Calculated properties

DFT (LDA) predicts that ordered Ga0.75Al0.25As (space group Amm2, #38) (pressure: 8 GPa) has a calculated min. direct gap of 1.259 eV. As measured, Ga0.75Al0.25As (alloy, F-43m) has a band gap of 1.81 eV (film, 300 K, direct, reflectivity).
DFT-r2SCAN predicts that BaSnO2S (space group P4/mmm, #123) (pressure: 2.5 GPa) has an electronic density of states at the Fermi level N(EF) of 0.051 states/eV per atom.
PET-OMAD-S+D3(BJ) (machine-learned potential) predicts that In3Se2S (space group Cm, #8) has a volume per atom of 26.4 Å³ per atom.
SevenNet-l3i5 (machine-learned potential) predicts that CoPtPdZn (space group Pmm2, #25) (ε_biax = -1% in the (100) plane) has a total energy per atom referenced to zero strain of 2.002 meV atom⁻¹ and a mean biaxial stress (tension positive) of -2.274 GPa.
DFT (LDA) gives Co3Ni2Si10 (space group C2/m, #12) a min. Co–1NN distance of 2.262 angstrom and a longest Co bond length in the first coordination shell of 2.307 angstrom.
DFT-PBE predicts that ordered Cd2FeSe1.5Te1.5 (space group Pm, #6) has a formation energy from the elements of -0.26 eV atom⁻¹.
DFT-r2SCAN gives Fe2Pd (space group I4/mmm, #139) a N(E) within ~0.2 eV of EF of 0.798 states/eV per atom, a Fermi-surface average of vF of 3.673 10⁵ m/s, a spin polarization around the Fermi energy of -64.66 % and a highest spin magnetic moment among all atomic sites of 3.003 μB.
DFT-PBEsol predicts that TaNbCN (space group P3m1, #156) (+2.4% biaxial (11-20) strain at constant perpendicular cell length) has a N(E) within ~0.2 eV of EF of 0.631 states/eV per atom, a total energy per atom referenced to zero strain of 24.89 meV atom⁻¹ and a mean biaxial stress (tension positive) of 12.11 GPa.
DFT-PBE gives Pt2PdRuSi4 (space group Pm, #6) an average Ru-site bond length (10 nearest neighbors) of 2.632 angstrom.
DFT-PBEsol predicts that a sheet of As2Se3 has an ionization energy of 5.22 eV.
PW91 gives NiFe (space group Pm-3m) (remark: doubtful: it includes the strain energy of another functional's geometry) a formation energy from the elements of 0.14 eV atom⁻¹.
DFT-r2SCAN predicts that InCr2SbO6 (space group R3) has a highest spin magnetic moment among all atomic sites of 2.910 μB.
r2SCAN+rVV10 gives EuTe (space group Fm-3m) (remark: doubtful) a N(E) within ~0.2 eV of EF of 0.479 states/eV per atom and a spin polarization around the Fermi energy of 89.38 %.
DFT (LDA) gives Ge2Y2Te5 (space group P-3m1, #164) (ε_biax = +1.5% in the (0001) plane) a volume per atom of 30.0 Å³ per atom.
DFT (LDA) gives PbFCl (space group F-43m) a calculated energy band gap of 3.59 eV. Experiment gives PbFCl (P4/nmm) an optical gap of 4.59 eV (single crystal, transmission edge).
DFT-PBE gives ordered ZnS0.5Se0.5 (space group P6_3mc, #186) a lattice parameter a of 3.951 angstrom, a c-axis lattice parameter of 12.94 angstrom, a mass density of 4.590 g cm⁻³, an average nearest-neighbour interatomic distance of 2.392 angstrom and a minimum nearest-neighbour distance for Zn of 2.361 angstrom.